{"compound": "rhombohedral Ba₂BiTaO₆", "method": "PET-OMat-S (machine-learned potential)", "cell volume per atom [Å³/atom]": 16}
{"compound": "Nb₃Ru₆Co₂Ni", "space_group": "#25", "system": "at 8 GPa", "method": "DFT-PBE", "cell volume per atom [Å³/atom]": 13}
{"compound": "CoNiB", "space_group": "#46", "system": "-0.8% biaxial strain in the (001) plane", "method": "DFT-PBEsol", "cell volume per atom [Å³/atom]": 8}
{"compound": "ordered Ga₀.₃₇₅Al₀.₆₂₅As", "space_group": "#156", "system": "-1.2% biaxial strain in the (11-20) plane", "method": "GFN1-xTB (tight binding)", "cell volume per atom [Å³/atom]": 22}
{"compound": "strontium stannate", "space_group": "#127", "system": "-0.8% biaxial strain in the (001) plane", "method": "MACE-MPA-0 (machine-learned potential)", "cell volume per atom [Å³/atom]": 14, "lab value": "unstrained SrSnO3 (Pnma): volume = 13.13 Å³/atom (diffraction)"}
{"compound": "Mn₆Hg₂CN", "space_group": "#123", "method": "PET-OMat-S (machine-learned potential)", "cell volume per atom [Å³/atom]": 13}
{"compound": "ScGa₂AlO₆", "space_group": "#146", "system": "-0.75% biaxial strain in the (0001) plane", "method": "DFT-PBEsol", "cell volume per atom [Å³/atom]": 10}
{"compound": "LiAgSe", "space_group": "#129", "system": "-2% biaxial strain in the (001) plane", "method": "PBE+D3(BJ)", "cell volume per atom [Å³/atom]": 17}
{"compound": "NaCl-type tin arsenide", "system": "at 1 GPa", "method": "MACE-MPA-0 (machine-learned potential)", "cell volume per atom [Å³/atom]": 24}
{"compound": "TiW2N3", "space_group": "I4/mmm", "method": "DFT-r2SCAN", "cell volume per atom [Å³/atom]": 10}
{"compound": "GeSc2Se2Te2", "space_group": "I-4m2", "system": "at 2 GPa", "method": "DFT-PBEsol", "cell volume per atom [Å³/atom]": 25}
{"compound": "Hg2ZnS2Se", "space_group": "I-4m2", "method": "DFT-PBEsol", "cell volume per atom [Å³/atom]": 24}
{"compound": "CuPt-ordered In2PAs", "space_group": "R3m", "system": "-0.5% uniaxial strain along [0001]", "method": "PBE+D3(BJ)", "cell volume per atom [Å³/atom]": 27}
{"compound": "ordered Cd₀.₅Zn₀.₅S", "space_group": "#156", "method": "DFT-PBE", "cell volume per atom [Å³/atom]": 23}
{"compound": "MnZnOTe", "space_group": "#156", "system": "+1% biaxial strain in the (0001) plane", "method": "CHGNet 0.3.0 (machine-learned potential)", "cell volume per atom [Å³/atom]": 21}
{"compound": "Sn₃Si₄Ge₇", "space_group": "#160", "system": "+1.6% biaxial strain in the (0001) plane", "method": "DFT-PBE", "cell volume per atom [Å³/atom]": 26}